Experimentally, KGaSnSe4 (γ, cubic, Pa-3) has a band gap of 2.1 eV.
Q: What does HSE06 give for KGaSnSe4 (I222, #23)?
A: The calculated VBM–CBM gap is 2.83 eV.

Task: estimate the BLYP result for C15 ZrV2 (Fd-3m).
Answer: E_form 0.03 eV atom⁻¹

Q: What does HSE06 give for zircon-type cerium orthovanadate?
A: The E_form is -3.16 eV atom⁻¹.

Q: What does r2SCAN+U, corrected for spin-orbit coupling give for CoTa2O6 (P42/mnm)?
A: The E_form is -2.81 eV atom⁻¹.

Q: What does vdW-DF3-opt2 give for chalcopyrite CuAlS2 (I-42d)?
A: The orientation-averaged shear modulus G is 34.8 GPa, the Young's modulus (isotropic average) is 91.8 GPa, the isotropic Poisson's ratio is 0.320, the elastic stiffness coefficient c11 is 113 GPa, the elastic stiffness coefficient c12 is 68.7 GPa and the elastic stiffness coefficient c13 is 71.9 GPa.

Task: estimate the optB86b-vdW result for BaIn2O4 (P21/c, #14).
Answer: E_form -2.06 eV atom⁻¹

When Co2FeSi (Fm-3m) is measured, the saturation moment per atom is 1.492 μB (L2_1 Heusler, 5 K, SQUID magnetometry).
Q: What does PBE+D3 give for Co2FeSi (Fm-3m, #225)?
A: The net magnetization is 1.34 μB/atom.

Measurements on KI (Fm-3m) find a formation enthalpy of -327.9 kJ/mol (compiled standard enthalpy).
Task: estimate the optB86b-vdW result for rock-salt potassium iodide.
Answer: E_form -1.54 eV atom⁻¹

In experiments on Si (Fd-3m), the static permittivity is 11.9 (bulk).
Q: What does PBE0 give for diamond cubic elemental silicon?
A: The static k value is 10.9.

Measurements on LaVO4 (P21/c) find b = 7.281, c = 6.722 Å (monoclinic (monazite type), powder, P21/n setting, XRD reference data, on the paper's own axes).
Task: estimate the PBEsol result for monoclinic lanthanum orthovanadate.
Answer: unit-cell parameter a 6.660 Å, cell parameter along the b axis 7.243 Å, cell parameter along the c axis 8.321 Å and β 125.53 °

Experimentally, TbN (Fm-3m) has a = 4.93 Å (powder).
Q: What does HSE06+D3 give for NaCl-type terbium mononitride?
A: The unit-cell parameter a is 4.871 Å.

Q: What does B3LYP give for erbium(III) chloride (C2/m, #12) (remark: it relaxed far from the starting structure; 4f levels left out)?
A: The calculated VBM–CBM gap is 7.01 eV.